Simulation summary

Calculations on FeSi-type CoGe with PBE yield an average volume per atom of 12.5 Å^3/atom.
With PBEsol, we obtain for Hf2ZrWO8 (space group P-4m2) an average volume per atom of 10.6 Å^3/atom.
Calculations on Al4P2SbAs (space group Pm) with PET-MAD-S 1.6 (machine-learned potential) yield an average volume per atom of 23.2 Å^3/atom.
Calculations on Na8HfO6 (space group R-3) with PBEsol yield an average volume per atom of 12.8 Å^3/atom.
With LDA, we obtain for chalcopyrite AgGaS2 an average volume per atom of 20.5 Å^3/atom. Experimentally, it has a volume of 21.15 Å³/atom (diffraction).
With CHGNet 0.3.0 (machine-learned potential), we obtain for B1 HfC an average volume per atom of 12.6 Å^3/atom.
Calculations on CaF2 (space group Pmc2_1) with PBEsol yield an average volume per atom of 14.1 Å^3/atom. Experiment gives CaF2 (Fm-3m) a volume of 13.50 Å³/atom (100 K, diffraction).
With PET-OMAD-S (machine-learned potential), we obtain for PbSnTe2 (space group P4/mmm) an average volume per atom of 32.3 Å^3/atom.